First-principles data

formula	symmetry	case	measured	functional	remark	result
AgGdHg22Mg8Te32	Cm, #8	-	-	r2SCAN+rVV10	-	volumetric mass density 6.73 g/cm³; energy above the lowest-energy combination of other phases 32 meV atom⁻¹; E_coh per atom 2.25 eV per atom
Cd7HgTe8	F-43m, #216	-	-	HSE06+D3	-	net spin moment 0.00 μB/atom
Bi3NiY3	I-4m2, #119	-	-	r2SCAN	-	net spin moment 0.00 μB/atom
Ti3Ga2N2	P-3m1	no spin	-	r2SCAN	-	formation energy per atom -1.29 eV per atom
Ba4Sb2Te	Cc	(11-2) surface	-	r2SCAN+rVV10	may be polar	surface energy γ 0.65 J/m2
Al3Cd2Cu3Se2Te6	P2, #3	-	-	r2SCAN	-	formation energy per atom -0.51 eV per atom
beta′-MoO3	P21/c	-	volume 13.34 Å³/atom (diffraction)	r2SCAN	-	mean atomic volume 13.4 Å^3/atom
Pt5SiY	P4/mmm, #123	(001) surface	-	r2SCAN	-	surface energy γ 1.83 J/m2
Ba2CdO7Ti2	P-42_1m, #113	-	-	HSE06	-	theoretical smallest direct gap 5.40 eV; theoretical E_g^SOC 5.18 eV; volumetric mass density 4.56 g/cm³; energy above the lowest-energy combination of other phases 16 meV atom⁻¹
AuBr8Cl24I12Sb3	P-1, #2	-	-	rev-vdW-DF2	-	mean atomic volume 32.5 Å^3/atom
NTi2Zn MAX phase	-	(0001) surface	-	r2SCAN	-	surface energy γ 1.97 J/m2
palladium disulfide	P-1, #2	-	PdS2 (Pbca): density 4.75 g/cm³	r2SCAN+rVV10	-	volumetric mass density 4.81 g/cm³; energy above the lowest-energy combination of other phases 16 meV atom⁻¹; E_coh per atom 3.86 eV per atom
Na3TlLa3YSe8	R-3m	-	-	r2SCAN	-	K_0 38 GPa
AuO4V	C2/c, #15	(11-1) surface	-	r2SCAN	may be polar	surface energy γ 0.81 J/m2
GeMo2O5	C2/c, #15	-	-	r2SCAN+U	-	mean atomic volume 11.3 Å^3/atom
BaHgSe2	Pca2_1, #29	(010) surface	-	r2SCAN+rVV10	-	E_vac − E_VBM 6.14 eV